Computed values

With PBE+D3(BJ), we obtain for indium gallium selenide (InGaSe2) (space group P-6m2, No. 187) (-0.8% isotropic strain within the (0001) plane) an electron band mass of 0.09 m_0.
Calculations on rubidium mercury phosphide (Rb4HgP2) (space group R-3m, No. 166) with PET-OMAD-S (machine-learned potential) yield a G_Hill of 6.74 GPa, an isotropic Young's modulus in the Voigt–Reuss–Hill (VRH) scheme of 17.68 GPa, a second-order elastic constant C11 of 26.18 GPa, a second-order elastic constant C12 of 10.44 GPa, a second-order elastic constant C13 of 7.87 GPa and a second-order elastic constant C33 of 36.62 GPa.
Calculations on hexagonal cadmium telluride (space group P6_3mc, No. 186) with DFT-PBEsol yield a mean atomic volume of 33.9 A^3/atom. As measured, CdTe (F-43m) has a volume of 34.01 Å³/atom (diffraction).
Calculations on orthorhombic MgSiN2 (space group Pna21) with DFT-PBE yield a calculated energy gap of 3.99 eV. When it is measured, the band gap is 5.6 eV (X-ray emission and absorption).